Simulation summary

[r²SCAN] calcium palladium hydride CaPd₃H (space group Pm3̄m): total magnetic moment per atom = 0.00 μ_B/atom
[r²SCAN] perovskite LaWN₃, neutral N vacancy defect (Vac_{N}), in the nitrogen-rich limit: formation energy = 1.69 eV
[r²SCAN] lutetium cobalt silicide LuCoSi₃ (space group I4mm): density = 7.06 g/cm³, decomposition energy ΔEd (compound minus competing phases) = 44 meV per atom, cohesive energy per atom = 5.17 eV per atom, density of states at the Fermi energy = 0.25 per eV per atom
[our DFT code (PBE)] +2% strained Cu(111) at 10000 Pa and 100 °C (remark: counted from water less hydrogen): energy of O* = 0.88 eV
[r²SCAN] CaAu2Si2 (space group I4/mmm), (100) surface: surface energy σ = 0.98 J m-2
[r²SCAN] normal spinel Li₂ZnCl₄: density = 2.67 g/cm³, decomposition energy ΔEd (compound minus competing phases) = -4 meV per atom, cohesive energy per atom = 3.18 eV per atom
[r²SCAN] TaO(AsO₄) (space group P4/n), neutral O vacancy defect (Vac_{O}): net moment change per monovacancy (ΔM_vac) = 0.00 μB
[PBEsol] cesium neodymium titanium oxide CsNdTi₂O₆ (space group P4/mmm): density = 4.97 g/cm³
[r²SCAN+rVV10] lanthanum nickel iodide La₂NiI (space group Pnma), (100) surface: surface energy σ = 0.41 J m-2
[r²SCAN] sodium calcium palladium phosphide NaCaPd₂P₂ (space group Pmc2₁): density = 4.80 g/cm³, decomposition energy ΔEd (compound minus competing phases) = 45 meV per atom, cohesive energy per atom = 3.84 eV per atom, density of states at the Fermi energy = 0.53 per eV per atom
[r²SCAN] LiBaPO₄ (space group P6₃), (101̄0) surface: surface energy σ = 0.78 J m-2
[r²SCAN] Ti₆N₂H (space group P3̄1m), (101̄0) surface: surface energy σ = 2.19 J m-2
[Quantum ESPRESSO (PBE, unrelaxed)] L1_2-ordered Ir₃Ti with Ti richness of 0.5: average surface energy per unit area = 2.74 J m-2, proportion of the predominant facets = 56.7 %, scatter in the work function φ = 361 meV
[rev-vdW-DF2] ZrSBr (space group Pmmn): density = 4.67 g/cm³, decomposition energy ΔEd (compound minus competing phases) = -2 meV per atom, density of states at the Fermi energy = 0.39 per eV per atom
[r²SCAN] molybdenum arsenide Mo₅As₄ (space group I4/m): density = 8.49 g/cm³, decomposition energy ΔEd (compound minus competing phases) = -74 meV per atom, cohesive energy per atom = 4.72 eV per atom, density of states at the Fermi energy = 0.41 per eV per atom
[our DFT code (LDA, charged gate)] CN|Si3Ge1Si1|H with 20×10¹² holes per cm²: Stark shift of the band gap = -125 meV
[r²SCAN] Li3InO3 (space group R-3): ΔEf = -1.95 eV per atom
[PBE surface energies in the Wulff construction] AgMg (B2) at Mg richness 0: relative surface area of {100} faces = 2.45 %, proportion of the predominant facets = 54.1 %
[r²SCAN] Pd₁₃Tl₃ intermetallic (space group P4/mmm): cell volume per atom = 16.1 Å3/atom
[r²SCAN+rVV10] WTc2Si (space group Fm-3m): cell volume per atom = 13.9 Å3/atom
[r²SCAN] cesium rubidium zinc oxide CsRbZnO₂ (space group Ima2), O self-interstitial (Oᵢ): binding energy of an extra oxygen atom to the host lattice = 0.36 eV, relaxation volume Ω_rel of an interstitial oxygen atom = 25.4 Å3, O-induced change in net cell magnetic moment (one atom added) = 0.00 μB
[r²SCAN] La₂O₂(SO₄) (space group C2/c): calculated band-gap energy = 5.29 eV [observed: band gap 5.3 eV (monoclinic)]
[LDA] K₂ZnSi₂O₆ (space group C222₁): cell volume per atom = 13.5 Å3/atom [observed: volume 14.29 Å³/atom (293 K, diffraction)]
[r²SCAN] barium palladium phosphide BaPd₂P₂ (space group P4/mmm), (113) surface: surface energy σ = 0.81 J m-2
[our DFT code (r²SCAN)] tantalum-doped MoS₂ containing 15 mol% MoSe₂, with a dopant concentration of 10^20.5 cm⁻³, after growth in 10^−3 bar of hydrogen at 850 °C and anion share 0.6 followed by annealing at 775 °C (remark: hydrogen from H2 or its compound with the anion, whichever gives it the lower chemical potential; in holes, at the solubility limit): doping limit in cm⁻³ (log10) = 20.73
[r²SCAN+rVV10] thallium scandium fluoride TlScF₄ (space group C2/c): cell volume per atom = 15.8 Å3/atom
[rev-vdW-DF2] lanthanum bismuth iodide La₂BiI₂ (space group P3̄m1): density = 6.18 g/cm³, decomposition energy ΔEd (compound minus competing phases) = -7 meV per atom, density of states at the Fermi energy = 0.44 per eV per atom
[PBE] CeB2 (space group P6/mmm), (20-21) surface: surface energy σ = 1.84 J m-2
[r²SCAN] ZrPd₂ intermetallic (space group I4/mmm), (110) surface: surface energy σ = 1.51 J m-2
[HSE06] strontium vanadium oxide Sr₃V₂O₈ (space group R3̄m): calculated band-gap energy = 5.29 eV [observed: optical gap 3.85 eV (rhombohedral, fundamental absorption boundary, optical absorption)]
[VASP (PBE)] cation-initiated In₄PAs₃ on AlIn₃As₄ under +0.25% strain (remark: positive if it keeps its carrier in the second material): VBM offset = -0.0986 eV, CB offset = -0.204 eV
[PBE] barium gold germanide BaAuGe (space group P6₃/mmc): ΔEf = -0.66 eV per atom